Calculated properties

Q: What does r2SCAN+rVV10 give for Ba2PdSi (space group R3m)?
A: The G is 6 GPa and the Young's modulus is 16 GPa.

Task: estimate the HSE06 result for Ga₂Ti₂O₇ (space group P2₁/c, #14).
Answer: calculated bandgap 5.03 eV

Task: estimate the HSE06 result for MgMnB₂O₅ (space group P1̄, #2).
Answer: net magnetic moment μ 0.00 μB/atom

Task: estimate the r2SCAN result for a (022̄1)-oriented Hf₂Mn₃Ni surface (space group R3̄m, #166).
Answer: work function Φ 4.05 eV

Task: estimate the r2SCAN result for Ba₂CrO₅ (space group C2/m, #12).
Answer: net magnetic moment μ 0.00 μB/atom

Task: estimate the r2SCAN result for Sc8OsPt2 (space group C2/m).
Answer: D_calc 6.92 g/cm3, ΔE vs. competing phases -5 meV/atom, cohesive energy 5.39 eV/atom and density of states at the Fermi energy 1.10 per eV per atom

Task: estimate the r2SCAN result for the (110) surface of Re2Al (space group I4/mmm).
Answer: specific surface energy 2.83 J m⁻²

Q: What does HSE06 give for spinel CdGa2O4 (space group Fd-3m)?
A: The calculated minimum direct band gap is 3.50 eV and the calculated band gap including spin-orbit coupling is 3.40 eV.
As measured, it has a band gap of 3.5 eV (powder, diffuse reflectance).

Task: estimate the r2SCAN result for PrPa₂O₆ (space group P3̄m1, #164) (remark: 4f moments left out; the magnetic order is undecided).
Answer: net magnetic moment μ 0.11 μB/atom

Task: estimate the r2SCAN result for SrPt₃Zn₂ (space group P6/mmm, #191).
Answer: calculated bandgap 0.00 eV

Task: estimate the HSE06 result for Mg₂Sn₃O₈ (space group P6₃mc, #186).
Answer: calculated minimum direct band gap 4.03 eV, calculated band gap including spin-orbit coupling 4.03 eV, D_calc 5.62 g/cm3 and ΔE vs. competing phases 64 meV/atom

Q: What does r2SCAN give for La₈MgHf₁₅Ir₁₆ (space group P4̄m2, #115)?
A: The compression modulus is 133 GPa.